PBEsol gives SnCuAgSc [No. 216] a bulk modulus B_0 of 104 GPa.
HSE06 predicts that Al2BAs3 [P3m1] (+1% biaxial strain in the (0001) plane) has a calculated direct band gap of 1.117 eV.
HSE06 gives AgLiF₂ [No. 194] a calculated band gap of 3.53 eV.
PBEsol gives Cu₇Ti [No. 225] (keeping the TiIr₇ lattice) (remark: doubtful) a net magnetization of 0.09 μB per atom.
r2SCAN predicts that grumiplucite (Bi₂HgS₄) has a cell volume per atom of 26.2 A^3/atom. Experiment gives Bi2HgS4 (C2/m) a volume of 25.32 Å³/atom (diffraction).
HSE06 gives Be₂CaPAs [No. 107] a heat of formation of -0.70 eV/atom.
r2SCAN gives AgAlSiSe4 [I-4] a hole effective mass (harmonic mean over directions) of 1.140 m_e.
rev-vdW-DF2 gives Hg₆S₅Se [No. 157] a cell volume per atom of 27.5 A^3/atom.
PET-MAD-S 1.6 (machine-learned potential) gives Zn₅SSe₄ [No. 119] a G_VRH of 30.81 GPa, a Hill-averaged Young's modulus of 79.55 GPa, an elastic stiffness constant C11 of 111.6 GPa, an elastic stiffness constant C12 of 28.27 GPa, an elastic stiffness constant C13 of 50.31 GPa and an elastic stiffness constant C33 of 89.20 GPa.
PBEsol predicts that CuAg₂SbSe₄ [No. 121] has a cell volume per atom of 25.0 A^3/atom.
MS2 gives SnLiKS₂ [No. 12] (at 4 GPa) a calculated direct band gap of 2.134 eV.
PBEsol predicts that Cu₂Se [No. 224] has a cell volume per atom of 22.7 A^3/atom. When Cu2Se (F-43m) is measured, the volume is 16.60 Å³/atom (diffraction).
HSE06 predicts that AuBaGe [No. 187] has a D(E) averaged from about 0.2 eV below to about 0.2 eV above E_F of 0.657 states/eV per atom and a mean magnitude of the group velocity on the Fermi surface of 4.397 10⁵ m/s.
PBEsol+SOC gives CoAl₅Ta₂ [No. 65] (remark: not the ground state) a D(E) averaged from about 0.4 eV below to about 0.4 eV above E_F of 0.689 states/eV per atom, a largest on-site spin moment of 1.588 Bohr magnetons and a largest orbital moment magnitude on any atom of 0.108 Bohr magnetons.
vdW-DF-C09 predicts that Rb2LiBi [Cmcm] (+1% biaxial strain in the (001) plane) has a cell volume per atom of 40.2 A^3/atom.
PET-OMat-S (machine-learned potential) predicts that TaTiCN [No. 157] has a cell volume per atom of 11.5 A^3/atom.